{"formula": "BaPd₅Au₇", "sg": "C2", "xc": "optB88-vdW", "density of states within about 0.4 eV of the Fermi energy [states/eV per atom]": 0.502}
{"formula": "Cd₆S₅Se", "sg": "R3", "case": "neutral sulfur self-interstitial (Sᵢ), 24-atom supercell, elemental reference states", "xc": "HSE06", "ΔEf [eV]": 1.43}
{"formula": "Mg3Cd3Zn2S8", "sg": "P-4", "xc": "r²SCANh", "calculated largest gap near EF [eV]": 3.253, "calculated gap between the highest occupied and lowest unoccupied levels [eV]": 3.253}
{"formula": "Ti₂MoFe", "sg": "P4/mmm", "xc": "LDA", "remark": "doubtful: it includes the strain energy of another functional's geometry", "E_f [eV/atom]": -0.23}
{"formula": "CuAlSnSe₄", "sg": "I4̄", "case": "bromine incorporated on the selenium sublattice (Br_{Se}), on 1 of 20 sublattice sites", "xc": "r²SCAN", "total spin moment per cell [μ_B]": 1, "maximum site-projected spin moment [μ_B]": 0.185}
{"formula": "Ni₃InSn₂", "sg": "P6/mmm", "xc": "optB88-vdW", "density of states within about 0.4 eV of the Fermi energy [states/eV per atom]": 0.435}
{"formula": "Ag7In", "sg": "Fm-3m", "case": "Pb substituting for In, 1 in 4", "xc": "r²SCAN", "density of states within about 0.4 eV of the Fermi energy [states/eV per atom]": 0.235}
{"formula": "NbRh₂Al", "sg": "P4/mmm", "case": "(110) surface plane, film thickness 6.1 Å", "xc": "TM", "remark": "doubtful: it includes the strain energy of another functional's geometry", "surface formation energy [J/m2]": 2.75}
{"formula": "Ti₂WMoC₄", "sg": "C2/m", "case": "(010) surface plane, film thickness 7.6 Å", "xc": "r²SCAN", "E_vac − EF [eV]": 4.02}
{"formula": "ZrTeSe₄", "sg": "C2/m", "case": "nanosheet, 2-layer", "xc": "rev-vdW-DF2", "calculated Eg [eV]": 0.88}
{"formula": "hcp Sn", "sg": "P63/mmc", "case": "(0001) surface, 5.3 Å film", "xc": "HSE06", "calculated Eg [eV]": 0.00, "expt.": "bulk Sn (Fd-3m): band gap = 0 eV (at an unstated temperature)"}
{"formula": "La₄YSe₅", "sg": "I4/m", "case": "(001) surface plane, film thickness 11.9 Å", "xc": "HSE12s", "E_vac − EF [eV]": 2.36}